DFT (PBEsol) predicts that the (101) surface of Nb4ZnSi (space group P4/mcc) (3.9 Å film) has a density of electronic states g(E) within roughly 0.2 eV on either side of the Fermi level of 0.767 states/eV per atom.

DFT-LDA predicts that the IrNb2Pd(110) surface (space group P4/mmm) (4.0 Å thick) (remark: doubtful) has a density of electronic states g(E) within roughly 0.2 eV on either side of the Fermi level of 1.262 states/eV per atom.

vdW-DF3-opt1 gives the AlOZr6(11-20) surface (space group R-3) (12.5 Å thick) a density of electronic states g(E) within roughly 0.2 eV on either side of the Fermi level of 1.106 states/eV per atom.

DFT (r2SCAN) gives the AlPd2Sr2(100) surface (space group Fdd2) (5.1 Å thick) a density of electronic states g(E) within roughly 0.2 eV on either side of the Fermi level of 0.616 states/eV per atom.

HISS+SOC gives the (110) surface of CaMgAu2 (space group P4/mmm) (7.2 Å film) (remark: doubtful) a density of electronic states g(E) within roughly 0.2 eV on either side of the Fermi level of 0.467 states/eV per atom.

hybrid DFT (HSE06) gives the (10-11) surface of LaC8 (space group P6/mmm) (6.3 Å film) a density of electronic states g(E) within roughly 0.2 eV on either side of the Fermi level of 0.133 states/eV per atom.

hybrid DFT (HSE06) gives the (100) surface of TaV5C4 (space group C2/m) (6.1 Å film) a density of electronic states g(E) within roughly 0.2 eV on either side of the Fermi level of 0.627 states/eV per atom.

DFT (r2SCAN) gives the cubic GaSe8V4(001) surface (5.0 Å thick) a density of electronic states g(E) within roughly 0.2 eV on either side of the Fermi level of 0.488 states/eV per atom and a spin polarization near the Fermi level of 88.60 %.

r2SCAN+SOC predicts that Pt2Au3Ag2 (space group C2/m) has a density of electronic states g(E) within roughly 0.2 eV on either side of the Fermi level of 0.397 states/eV per atom.

DFT-LDA gives GaPd2SiSr (space group P4/nmm) a density of electronic states g(E) within roughly 0.2 eV on either side of the Fermi level of 0.599 states/eV per atom.

WC predicts that InPd2Tb2 (space group P4/mbm) has a density of electronic states g(E) within roughly 0.2 eV on either side of the Fermi level of 5.605 states/eV per atom, a spin polarization near the Fermi level of -89.32 % and a maximum spin magnetic moment on a single atom of 5.876 Bohr magnetons. As measured, it has an ordered moment of 8.7 μB (for Tb, 1.7 K, neutron powder diffraction).

DFT (PBEsol) gives IrNdSi3 (space group I4mm) a density of electronic states g(E) within roughly 0.2 eV on either side of the Fermi level of 1.096 states/eV per atom, a spin polarization near the Fermi level of 74.42 % and a maximum spin magnetic moment on a single atom of 3.167 Bohr magnetons.